DFT results

NiSrO3 [Pnma] by HSE06 → calculated bandgap 3.2 eV
InAlSe3 [P61] by HSE06 → calculated bandgap 2.6 eV
KBa2Mg2Mn3As5 [P4/nmm] by r2SCAN+rVV10 → calculated bandgap 0.6 eV
SiO2 [C2] by HSE06 → calculated bandgap 7.7 eV [experiment: SiO2 (phase not stated): band gap = 9.0 eV (indirect)]
TcTi15Pb8O39N [Pm] by r2SCANh → calculated bandgap 2.1 eV
AlGa3Sr4Li4N8 [P1] by DD-RSH-CAM with spin-orbit coupling → calculated bandgap 3.7 eV
Sc8Si4S5 [C2/m] by r²SCAN → calculated bandgap 0.0 eV
Cu12Co [Im-3] by PBEsol → calculated bandgap 0.0 eV
VRuO2F6 [Amm2] by HSE06 → calculated bandgap 2.6 eV
BiSn2Pt3Hf2Lu [I-4m2] by HSE06 with spin-orbit coupling → calculated bandgap 0.6 eV
InTi4N5 [C2/m] by r²SCAN → calculated bandgap 0.0 eV
ZrAgCsTe2S [Cmcm] by r2SCAN+rVV10 → calculated bandgap 0.3 eV
Ba9Sn4O17 [I-4] by HSE06 → calculated bandgap 3.9 eV
fcc Ir by r²SCAN → calculated bandgap 0.0 eV [experiment: band gap = 0 eV (fcc, a metal, no gap)]
Ca4H8N2 [Pmc2_1] by r²SCAN → calculated bandgap 3.0 eV
PbPd3O4 [Imma] by HSEsol → calculated bandgap 1.0 eV
NaSb4I12Br7Cl24 [P1] by DD-r2SCANH with spin-orbit coupling → calculated bandgap 1.7 eV
Co8TeO32S7 [Cmm2] by r2SCAN+U → calculated bandgap 3.0 eV
OsAs2Se [P2_1/c] by PBEsol → calculated bandgap 0.0 eV
CeGeO4 [I4_1/a] by HSE06 → calculated bandgap 3.2 eV
SrCa2F6 [P-3m1] by HSE06 → calculated bandgap 9.2 eV
SiTeSe [P2_1/c] by G0W0 with spin-orbit coupling → calculated bandgap 3.0 eV
Be2Zn2MgTe5 [C2] by HSE06 → calculated bandgap 2.9 eV
ordered In0.25Ga0.75N [I-42m] by DD-r2SCANH with spin-orbit coupling → calculated bandgap 2.5 eV [experiment: In0.25Ga0.75N (alloy, P63mc): band gap = 2.55 eV (film, 105 nm, 295 K, optical transmission)]
PbZn16Ge7Si8As32 [P-4], NM calculation by r2SCANh → calculated bandgap 1.3 eV
Si5O25P6 [R-3] by HSE06 → calculated bandgap 7.9 eV
Sn4Cd4AgRh4Li3 [P-43m] by HSE06 → calculated bandgap 0.0 eV
TaLiO2 [R3m] by r²SCAN → calculated bandgap 1.2 eV
Al2CuAgS4 [I-42m] by r2SCANh → calculated bandgap 2.5 eV
CuIn4Nb5O20 [P2/c] by HSE06 → calculated bandgap 2.1 eV
Fr3SbTe3 [P2_13] by HSE06 → calculated bandgap 2.4 eV
W3Al2Li2TeO16 [P2] by r²SCAN → calculated bandgap 2.9 eV